Hf1 N3 Ti1 V1 [P3m1, trigonal] / PBE (remark: doubtful) / volume 10.1 Å³ per atom
Al1 Sr2 Ta1 Te6 [C2/m, monoclinic] / MACE-MPA-0 (machine-learned potential) (remark: without LO-TO splitting) / highest zone-center phonon 230 cm⁻¹
C2 Nb1 Si2 Ti1 Zr2 [Pmm2, orthorhombic], +1.6% biaxial strain in the (010) plane / MS2 / density of states within about 0.2 eV of the Fermi level 0.521 states/eV per atom
Al1 Ga1 N3 Y1 [Imm2, orthorhombic] / PET-OMat-S (machine-learned potential) (remark: without LO-TO splitting) / highest zone-center phonon 607 cm⁻¹
Hf1 O4 Sn1 [P-4m2, tetragonal] / PBEsol / theoretical band gap 1.63 eV
Ba2 Nb1 O6 Zr1 [P4/mmm, tetragonal] / LDA / density of states within about 0.2 eV of the Fermi level 0.227 states/eV per atom
In1 Na1 O1 [P-42m, tetragonal] / PBE (remark: doubtful: it includes the strain energy of another functional's geometry) / formation energy -0.69 eV per atom
O2 Sn1 Zn1 [P4mm, tetragonal], at 1.5 GPa / GLLB-SC / electron effective mass 0.55 electron masses
W2Mo3 [R-3m], at 5 GPa / PBE / theoretical band gap 0.00 eV
LuGdO3 [P3m1] / r²SCAN / magnetic moment 1.40 μB per atom
Fe1 O6 Ru1 Sb2 [C2/m, monoclinic], at 5 GPa / PBEsol (remark: doubtful) / magnetic moment 0.42 μB per atom
Mo1 Te4 Ti1 [P-6m2, hexagonal], on the lattice of WMoTe4 / rev-vdW-DF2 / density of states within about 0.2 eV of the Fermi level 0.400 states/eV per atom
Hg1 Os1 Ta1 Zn1 [P4mm, tetragonal], at 8 GPa / PBEsol / volume 15.7 Å³ per atom
Br3 Cs1 Cu1 [P63/mmc, hexagonal] / WC (remark: doubtful) / spin polarisation near the Fermi level -31.07 %
Ca2 Cd1 Mg1 Pd1 [Imm2, orthorhombic] / PBE / volume 26.0 Å³ per atom
cubic CsPbBr3, +3.6% shear strain between [110] and [001] / PBE / energy relative to the unstrained cell 0.728 meV/atom / shear stress 0.159 GPa
Lu1 O7 Y1 Zr2 [Imma, orthorhombic] / PBEsol / lowest optical phonon at the zone centre (negative if imaginary) -30.37 cm⁻¹
ScTaAl2 [Pmn21] / PBEsol / formation energy -0.15 eV per atom
Al1 V1 Zn2 [P4/mmm, tetragonal], -1% biaxial strain in the (100) plane / PET-MAD-S 1.6 (machine-learned potential) / lowest optical phonon at the zone centre (negative if imaginary) 170.1 cm⁻¹
C4 Ge1 Pb5 [R3m, rhombohedral], at 6 GPa / TPSS / density of states within about 0.2 eV of the Fermi level 0.192 states/eV per atom
MgHfSi [P63/mmc] / PBEsol (remark: without LO-TO splitting) / highest zone-center phonon 401 cm⁻¹
CdCl2-type NiCl2 / LDA / volume 18.0 Å³ per atom; vs expt.: volume = 20.31 Å³/atom (diffraction)
Al1 La2 Lu1 O6 [C2/m, monoclinic], -2.4% uniaxial strain along [010] / PBEsol / theoretical band gap 3.79 eV
Au1 In3 [P63/mmc, hexagonal] / PBE+D4 / density of states within about 0.2 eV of the Fermi level 0.394 states/eV per atom
Br1 N1 Ti2 [Pmm2, orthorhombic], +1.5% biaxial strain in the (001) plane, other dimensions held / MACE-MPA-0 (machine-learned potential) / energy relative to the unstrained cell 3.757 meV/atom / mean in-plane stress, positive in tension 2.672 GPa
Ba1 O6 Sr1 Zr2 [P4/mmm, tetragonal] / PET-OMat-S (machine-learned potential) / energy relative to the Amm2 order 2.151 meV/atom
C1 Nb1 V1 [P2/m, monoclinic] / PBE (remark: doubtful: it includes the strain energy of another functional's geometry) / formation energy -0.49 eV per atom
N5 Sc4 Y1 [Immm, orthorhombic] / PET-OMat-S (machine-learned potential) / bulk modulus 183 GPa
Al3 As1 Ga1 Sb3 [Cm, monoclinic] / LAK / volume 28.8 Å³ per atom
Re2 Y1 [P63/mmc, hexagonal] / PBE / density of states within about 0.4 eV of the Fermi level 0.757 states/eV per atom
Ga1 N2 Sc1 [P3m1, trigonal] / PBEsol / formation energy -1.12 eV per atom
rock-salt SiC / r²SCAN / volume 8.3 Å³ per atom; vs expt.: SiC (R3m): volume = 10.33 Å³/atom (diffraction)